Formula & Symmetry & Case & Functional & Remark & Result & measured \\
\hline
hexagonal BaFBr & P-6m2, hexagonal & - & PBEsol & - & volume 26 Å³/atom & BaFBr (P4/nmm): volume = 25.20 Å³/atom (diffraction) \\
tetragonal AlPS$_{4}$ & I-4, tetragonal & -2% biaxial strain in the (001) plane & PBEsol & - & volume 22 Å³/atom & unstrained AlPS4 (P222): volume = 23.99 Å³/atom (diffraction) \\
hexagonal AlB$_{2}$N$_{3}$ & P6$_{3}$mc, hexagonal & -1.5% biaxial strain in the (0001) plane & DD-RSH-CAM & - & calculated band gap 5.8 eV & - \\
AgAlSiSe4 & I-4 & -1% uniaxial strain along [001] & HISS & - & calculated band gap 3.3 eV & - \\
tetragonal Al$_{2}$S$_{2}$Te & I4$_{1}$md, tetragonal & - & r2SCAN & - & hole mass (harmonic mean over directions) 1.765 m_e & - \\
hexagonal Ga$_{2}$NiZr$_{6}$ & P-62m, hexagonal & at 2 GPa & PBEsol & - & density of states within about 0.2 eV of the Fermi level 1.085 states/eV per atom & - \\
monoclinic CuBSSe & Cc, monoclinic & - & r2SCAN & - & transverse speed of sound in a polycrystal 3.487 km/s; elastic Debye temperature 463.9 K & - \\
Hf3Ti5In2 & C2 & - & r2SCAN & - & volume 20 Å³/atom & - \\
cubic ordered Li$_{3}$Sb$_{0.25}$As$_{0.75}$ & Pm-3m, cubic & - & PBEsol & doubtful & mean electronic relative permittivity 9.043; mean lattice thermal conductivity at 300 K 2.121 W/(m K); mean lattice thermal conductivity at 300 K with a single isotope of each element 2.131 W/(m K); long-wavelength refractive index (mean over directions) 3.007 & - \\
LaNi2Ge2 & I4/mmm & - & PBEsol & - & volume 17 Å³/atom & - \\
tetragonal CuAgAu & I4mm, tetragonal & - & PET-OMAD-S (machine-learned potential) & without LO-TO splitting & highest zone-center phonon 200 cm-1 & - \\
Ti2MoAl2 & C2/m & - & PBEsol & without LO-TO splitting & highest zone-center phonon 369 cm-1 & - \\
rhombohedral ZnNa$_{3}$F$_{6}$ & R3, rhombohedral & - & HSE06 & - & calculated band gap 0.0 eV & - \\
orthorhombic VO$_{2}$F & Imma, orthorhombic & - & vdW-DF-C09 & - & volume 12 Å³/atom & - \\
tetragonal ZnZrHfMg & P4mm, tetragonal & - & PBEsol & - & bulk modulus 80 GPa & - \\
Rb4Li2BiSb & Amm2 & - & HSE06 & - & volume 41 Å³/atom & - \\
trigonal CuAg$_{2}$Pt$_{3}$ & P-3m1, trigonal & -2% uniaxial strain along [11-20] & EAM (force field) & - & volume 15 Å³/atom & - \\
TaMo3S4Se4 & P3m1 & - & HSE06+D3(BJ) & - & calculated band gap 0.0 eV & - \\
orthorhombic Ir$_{6}$Hf$_{3}$MnMg$_{2}$ & Immm, orthorhombic & - & PBEsol & - & density of states within about 0.4 eV of the Fermi level 0.310 states/eV per atom; spin polarisation near the Fermi level 1.59 %; shear modulus (Hill average) 86.18 GPa; Young's modulus (Hill average) 227.6 GPa; largest spin moment on one atom 3.885 μB; Poisson's ratio (Hill average) 0.320 & - \\
hexagonal SnPdZr & P6$_{3}$mc, hexagonal & - & r2SCAN & - & formation energy -0.8 eV/atom & - \\
hexagonal ordered Si$_{0.5}$Sn$_{0.5}$ & P-6m2, hexagonal & -0.8% biaxial strain in the (0001) plane & GFN1-xTB (tight binding) & - & volume 27 Å³/atom & - \\
orthorhombic K$_{5}$H$_{4}$Cl & Immm, orthorhombic & - & SOGGA & - & formation energy -0.5 eV/atom & - \\
cubic BiInY$_{6}$CO & F-43m, cubic & - & HSE06 & - & bulk modulus 83 GPa & - \\
Ca3SeC3 & P-6m2 & -1% biaxial strain in the (0001) plane & PBEsol & - & calculated smallest direct gap 1.915 eV & - \\
hexagonal SnCo & P6$_{3}$/mmc, hexagonal & - & PBEsol & - & volume 16 Å³/atom & - \\
monoclinic NbRb$_{2}$CsSe$_{3}$Te & Cm, monoclinic & +2% uniaxial strain along [010] & HSE06 & without LO-TO splitting & highest zone-center phonon 323 cm-1 & - \\
orthorhombic HOF & P2$_{1}$2$_{1}$2$_{1}$, orthorhombic & at 1 GPa & rVV10 & - & volume 9 Å³/atom & - \\
monoclinic NiCo$_{2}$Si$_{3}$P$_{6}$ & C2, monoclinic & at 4 GPa & MACE-MPA-0 (machine-learned potential) & - & lowest optical phonon at the zone centre (negative if imaginary) -29.98 cm⁻¹ & - \\
rhombohedral TlLaK$_{2}$I$_{6}$ & R3, rhombohedral & - & MVS & - & hole mass (harmonic mean over directions) 1.492 m_e & - \\
tetragonal Al$_{2}$PdRu & P4/mmm, tetragonal & - & r2SCAN & - & density of states within about 0.4 eV of the Fermi level 0.236 states/eV per atom; shear modulus (Hill average) 113.0 GPa; Young's modulus (Hill average) 285.8 GPa; highest zone-centre vibration of the computed cell 341.8 cm⁻¹; Poisson's ratio (Hill average) 0.265; longitudinal speed of sound in a polycrystal 6.638 km/s & - \\
orthorhombic Sr$_{3}$BaSbBr$_{5}$ & Imm2, orthorhombic & - & revM06 & doubtful: it includes the strain energy of another functional's geometry & energy of mixing from Sr4SbBr5 and Ba4SbBr5 in the C2/m structure -16.31 meV/atom & - \\
SrH2CaO2BrCl & Cm & on the lattice of SrH2PbO2BrCl & PBEsol & without LO-TO splitting & highest zone-center phonon 3667 cm-1 & - \\